cobalt monoboride [Pnma], +1% uniaxial strain along [100] | DFT (PBEsol) | V/N: 7.5 Å³ per atom [expt.: unstrained CoB (Pnma): volume = 7.86 Å³/atom (diffraction)]